Simulation summary

| Compound | Space group | System | Method | Result | experiment |
|---|---|---|---|---|---|
| ordered Zr0.5Hf0.5C | P4/mmm, tetragonal | fixed ZrTaC2 cell | DFT-PBEsol | elastic constant C33 681.5 GPa; elastic constant C44 174.1 GPa; Drude plasma energy (mean over directions) 3.334 eV; Drude plasma energy (in the basal plane) 3.348 eV; Drude plasma energy (along c) 3.305 eV; resistivity times mean free path, ρλ (mean over directions) 29.10 10⁻¹⁶ Ω m² | - |
| wurtzite BP | - | +1% uniaxial deformation along [0001] | DFT-PBEsol | elastic constant C33 442.1 GPa; elastic constant C44 132.5 GPa; energy relative to the unstrained cell 1.607 meV/atom; uniaxial stress, positive in tension 4.481 GPa; Poisson's ratio (Hill average) 0.128; longitudinal speed of sound in a polycrystal 11.29 km/s | unstrained BP (F-43m): Poisson's ratio = 0.19 |
| chalcopyrite AgAlTe2 | - | - | DFT-PBEsol | elastic constant C33 62.65 GPa; elastic constant C44 23.78 GPa; highest zone-centre vibration of the computed cell 311.9 cm⁻¹; Poisson's ratio (Hill average) 0.343; longitudinal speed of sound in a polycrystal 3.686 km/s; transverse speed of sound in a polycrystal 1.802 km/s | - |
| ordered Hf0.25Zr0.75N | P4/mmm, tetragonal | - | DFT (r2SCAN) | elastic constant C33 561.3 GPa; elastic constant C44 129.6 GPa; Poisson's ratio (Hill average) 0.250; longitudinal speed of sound in a polycrystal 7.381 km/s; transverse speed of sound in a polycrystal 4.261 km/s; elastic Debye temperature 616.1 K | - |
| wurtzite GaP | P63mc | - | DFT-PBEsol | elastic constant C33 187.8 GPa; elastic constant C44 42.30 GPa; Poisson's ratio (Hill average) 0.245; Vickers hardness (empirical estimate) 7.856 GPa; longitudinal speed of sound in a polycrystal 6.083 km/s; transverse speed of sound in a polycrystal 3.537 km/s | GaP (F-43m): Poisson's ratio = 0.31 (single crystal), Knoop hardness = 8.24 GPa, longitudinal speed of sound = 6.32 km/s (298 K), transverse speed of sound = 3.75 km/s |
| ZrNb2CN2 | I4/mmm | - | DFT-PBEsol | elastic constant C33 685.4 GPa; elastic constant C44 116.5 GPa; Drude plasma energy (mean over directions) 7.396 eV; Drude plasma energy (in the basal plane) 8.383 eV; Drude plasma energy (along c) 4.852 eV; resistivity times mean free path, ρλ (mean over directions) 7.265 10⁻¹⁶ Ω m² | - |
| Ti2NbCN2 | I4mm, tetragonal | - | DFT-PBEsol | elastic constant C33 610.2 GPa; elastic constant C44 162.3 GPa; Drude plasma energy (mean over directions) 6.917 eV; Drude plasma energy (in the basal plane) 7.890 eV; Drude plasma energy (along c) 4.362 eV; resistivity times mean free path, ρλ (mean over directions) 7.807 10⁻¹⁶ Ω m² | - |
| scheelite-type BaMoO4 | I41/a, tetragonal | P = 12 GPa | DFT-PBEsol | elastic constant C33 117.3 GPa; elastic constant C44 30.67 GPa; Poisson's ratio (Hill average) 0.407; longitudinal speed of sound in a polycrystal 4.914 km/s; transverse speed of sound in a polycrystal 1.946 km/s; elastic Debye temperature 271.2 K | BaMoO4 (I41/a) at ambient pressure: Debye temperature = 295 K (calorimetric, relaxation calorimetry at very low temperatures) |
| Ta2AgAl5 | P4/mmm, tetragonal | - | DFT-PBEsol | elastic constant C33 219.9 GPa; elastic constant C44 81.03 GPa; Poisson's ratio (Hill average) 0.270; longitudinal speed of sound in a polycrystal 5.509 km/s; transverse speed of sound in a polycrystal 3.093 km/s; elastic Debye temperature 405.6 K | - |
| alpha-LiGaO2 | R-3m | - | DFT-PBEsol | elastic constant C33 210.8 GPa; elastic constant C44 52.37 GPa; Poisson's ratio (Hill average) 0.246; longitudinal speed of sound in a polycrystal 6.888 km/s; transverse speed of sound in a polycrystal 3.998 km/s; elastic Debye temperature 638.3 K | LiGaO2 (orthorhombic, class 2mm, Pna21): transverse speed of sound = 3500 m/s, or 3.5 km/s (piezoelectrically stiffened shear mode v4D) |
| ordered Sc0.5Al0.5N | P3m1, trigonal | - | DFT-PBEsol | elastic constant C33 172.9 GPa; elastic constant C44 74.17 GPa; Poisson's ratio (Hill average) 0.330; longitudinal speed of sound in a polycrystal 8.504 km/s; transverse speed of sound in a polycrystal 4.287 km/s; elastic Debye temperature 621.4 K | - |
| Ti2VC3 | I4/mmm, tetragonal | - | DFT-PBEsol | elastic constant C33 610.8 GPa; elastic constant C44 187.9 GPa; Drude plasma energy (mean over directions) 4.470 eV; Drude plasma energy (in the basal plane) 4.367 eV; Drude plasma energy (along c) 4.670 eV; resistivity times mean free path, ρλ (mean over directions) 11.64 10⁻¹⁶ Ω m² | - |
| Ru2Ti3 | I4/mmm, tetragonal | - | DFT (r2SCAN) | elastic constant C33 336.2 GPa; elastic constant C44 90.10 GPa; Poisson's ratio (Hill average) 0.276; longitudinal speed of sound in a polycrystal 6.559 km/s; transverse speed of sound in a polycrystal 3.648 km/s; elastic Debye temperature 492.5 K | - |
| LiInSe2 | R-3m | - | DFT-PBEsol | elastic constant C33 65.88 GPa; elastic constant C44 25.13 GPa; Poisson's ratio (Hill average) 0.225; longitudinal speed of sound in a polycrystal 3.937 km/s; transverse speed of sound in a polycrystal 2.344 km/s; elastic Debye temperature 279.5 K | LiInSe2 (Pna21): Debye temperature = 265 K (calorimetric, adiabatic microcalorimetry from 2 K) |
| CdCSe3 | R-3c, rhombohedral | - | DFT-PBEsol | elastic constant C33 45.20 GPa; elastic constant C44 11.92 GPa; Poisson's ratio (Hill average) 0.357; longitudinal speed of sound in a polycrystal 3.526 km/s; transverse speed of sound in a polycrystal 1.661 km/s; elastic Debye temperature 196.0 K | - |
| HfAl2 | P6/mmm, hexagonal | - | DFT (r2SCAN) | elastic constant C33 211.1 GPa; elastic constant C44 91.84 GPa; Poisson's ratio (Hill average) 0.251; longitudinal speed of sound in a polycrystal 5.388 km/s; transverse speed of sound in a polycrystal 3.107 km/s; elastic Debye temperature 396.0 K | - |
| AlB2-type ZrB2 | P6/mmm | at 10 GPa | DFT (LDA) | elastic constant C33 527.8 GPa; elastic constant C44 305.9 GPa; Poisson's ratio (Hill average) 0.150; longitudinal speed of sound in a polycrystal 10.07 km/s; transverse speed of sound in a polycrystal 6.463 km/s; elastic Debye temperature 996.0 K | ZrB2 (P6/mmm) at ambient pressure: C44 = 247.5 GPa (single crystal, 300 K), Debye temperature = 910 K; ZrB2 (hexagonal, P6/mmm) at ambient pressure: C33 = 436 GPa, Poisson's ratio = 0.15 |
| Pb2ZnSe2Te | I4/mmm, tetragonal | - | DFT (LDA) | elastic constant C33 131.8 GPa; elastic constant C44 8.10 GPa; Poisson's ratio (Hill average) 0.325 | - |
| ZrSiO4 | I41/amd, tetragonal | P = 20 GPa | DFT-PBEsol | elastic constant C33 563.8 GPa; elastic constant C44 114.1 GPa; Poisson's ratio (Hill average) 0.340; longitudinal speed of sound in a polycrystal 9.561 km/s; transverse speed of sound in a polycrystal 4.713 km/s; elastic Debye temperature 728.2 K | ZrSiO4 (zircon, I41/amd) at ambient pressure: C33 = 489.6 GPa, C44 = 113.6 GPa, Poisson's ratio = 0.25 (298 K), longitudinal speed of sound = 8.935 km/s (single crystal, 298 K, Hill average from single-crystal elastic constants, ultrasonic pulse), transverse speed of sound = 4.828 km/s (single crystal, 298 K, Hill average from single-crystal elastic constants, ultrasonic pulse), Debye temperature = 725 K (from elastic constants set iii) |
| V2WCN2 | P3m1, trigonal | - | DFT (r2SCAN) | elastic constant C33 912.9 GPa; elastic constant C44 258.9 GPa; Drude plasma energy (mean over directions) 1.841 eV; Drude plasma energy (in the basal plane) 2.108 eV; Drude plasma energy (along c) 1.133 eV; resistivity times mean free path, ρλ (mean over directions) 37.94 10⁻¹⁶ Ω m² | - |
| ordered Ta0.5Nb0.5N | P-6m2, hexagonal | - | DFT-PBEsol | elastic constant C33 833.3 GPa; elastic constant C44 244.8 GPa; Poisson's ratio (Hill average) 0.218; longitudinal speed of sound in a polycrystal 7.569 km/s; transverse speed of sound in a polycrystal 4.544 km/s; elastic Debye temperature 680.3 K | - |
| YGaN2 | P3m1, trigonal | - | DFT-PBEsol | elastic constant C33 179.3 GPa; elastic constant C44 29.99 GPa; Poisson's ratio (Hill average) 0.369; longitudinal speed of sound in a polycrystal 5.813 km/s; transverse speed of sound in a polycrystal 2.651 km/s; elastic Debye temperature 363.8 K | - |
| ordered Ga0.5Al0.5N | P3m1, trigonal | - | DFT-PBEsol | elastic constant C33 381.0 GPa; elastic constant C44 96.97 GPa; Poisson's ratio (Hill average) 0.260; Vickers hardness (empirical estimate) 16.93 GPa; longitudinal speed of sound in a polycrystal 8.545 km/s; transverse speed of sound in a polycrystal 4.868 km/s | - |
| BaAlGeH | P3m1, trigonal | P = 2 GPa | DFT-PBEsol | elastic constant C33 68.51 GPa; elastic constant C44 49.67 GPa; Poisson's ratio (Hill average) 0.203; longitudinal speed of sound in a polycrystal 4.863 km/s; transverse speed of sound in a polycrystal 2.969 km/s; elastic Debye temperature 360.0 K | - |
| Zn2HgSeTe2 | I-4m2, tetragonal | - | DFT-PBEsol | elastic constant C33 67.44 GPa; elastic constant C44 28.15 GPa; Poisson's ratio (Hill average) 0.323; longitudinal speed of sound in a polycrystal 3.460 km/s; transverse speed of sound in a polycrystal 1.771 km/s; elastic Debye temperature 194.4 K | - |
| wurtzite GaN | - | P = 9 GPa | DFT-PBEsol | elastic constant C33 429.6 GPa; elastic constant C44 90.72 GPa; Poisson's ratio (Hill average) 0.297; longitudinal speed of sound in a polycrystal 7.630 km/s; transverse speed of sound in a polycrystal 4.101 km/s; elastic Debye temperature 614.9 K | GaN (P63mc) at ambient pressure: Poisson's ratio = 0.183 (298 K), longitudinal speed of sound = 7.799 km/s (single crystal, average of measured single-crystal elastic constants), transverse speed of sound = 4.44 km/s (from the single-crystal elastic constants), Debye temperature = 600 K (298 K); GaN (wurtzite, P63mc) at ambient pressure: C33 = 398 GPa, C44 = 105 GPa (single crystal, bulk) |
| HfSiC2 | P3m1 | - | DFT-PBEsol | elastic constant C33 235.8 GPa; elastic constant C44 43.86 GPa; Poisson's ratio (Hill average) 0.339; longitudinal speed of sound in a polycrystal 5.860 km/s; transverse speed of sound in a polycrystal 2.891 km/s; elastic Debye temperature 410.5 K | - |
| dolomite CaMgC2O6 | R-3, rhombohedral | P = 4 GPa | DFT-PBEsol | elastic constant C33 126.8 GPa; elastic constant C44 46.54 GPa; Poisson's ratio (Hill average) 0.313; longitudinal speed of sound in a polycrystal 7.769 km/s; transverse speed of sound in a polycrystal 4.050 km/s; elastic Debye temperature 621.9 K | CaMgC2O6 (R-3) at ambient pressure: C44 = 39.1 GPa (Brillouin scattering), Debye temperature = 602.5 K (single crystal, 298 K, from elastic constants, Hill average from single-crystal elastic constants, ultrasonic pulse); CaMgC2O6 (dolomite, R-3) at ambient pressure: C33 = 113 GPa (298 K), Poisson's ratio = 0.295, transverse speed of sound = 3.96 km/s (isotropic polycrystal average); CaMgC2O6 (trigonal, R-3) at ambient pressure: longitudinal speed of sound = 7.372 km/s (298 K, Hill average from measured single-crystal stiffnesses, ultrasonic pulse) |
| B3N2P | I-4m2, tetragonal | - | GFN1-xTB (tight binding) | elastic constant C33 535.2 GPa; elastic constant C44 264.2 GPa; Poisson's ratio (Hill average) 0.173; Vickers hardness (empirical estimate) 34.92 GPa; longitudinal speed of sound in a polycrystal 13.43 km/s; transverse speed of sound in a polycrystal 8.442 km/s | - |
| ordered Ta0.4Nb0.6 | R-3m, rhombohedral | - | DFT-PBEsol | elastic constant C33 263.1 GPa; elastic constant C44 59.68 GPa; Drude plasma energy (mean over directions) 7.346 eV; Drude plasma energy (in the basal plane) 7.457 eV; Drude plasma energy (along c) 7.117 eV; resistivity times mean free path, ρλ (mean over directions) 5.376 10⁻¹⁶ Ω m² | - |
| Ta2MoN3 | P-6m2 | - | DFT-PBEsol | elastic constant C33 760.0 GPa; elastic constant C44 170.8 GPa; Drude plasma energy (mean over directions) 4.005 eV; Drude plasma energy (in the basal plane) 4.351 eV; Drude plasma energy (along c) 3.201 eV; resistivity times mean free path, ρλ (mean over directions) 12.15 10⁻¹⁶ Ω m² | - |
| Zr2NbCN2 | I4mm, tetragonal | - | DFT-PBEsol | elastic constant C33 596.7 GPa; elastic constant C44 134.9 GPa; Poisson's ratio (Hill average) 0.241; longitudinal speed of sound in a polycrystal 8.186 km/s; transverse speed of sound in a polycrystal 4.780 km/s; elastic Debye temperature 696.4 K | - |